Task: estimate the HSE06 hybrid DFT result for Ba1 La4 O15 Ti4 in P3c1.
Answer: calculated bandgap 4.63 eV
Experimentally, Ba1 La4 O15 Ti4 (P-3c1) has a band gap of 3.85 eV (powder, diffuse reflectance onset).

Q: What does r2SCAN+U give for lithium manganese(III) oxide in Pmmn?
A: The calculated bandgap is 1.86 eV.

Task: estimate the HSE06 hybrid DFT result for Ga1 La2 N3 in C2/c.
Answer: calculated bandgap 2.63 eV

Q: What does DD-r2SCANH with spin-orbit coupling give for Cd2 Mg2 Se3 Te1 in C2?
A: The calculated bandgap is 2.86 eV.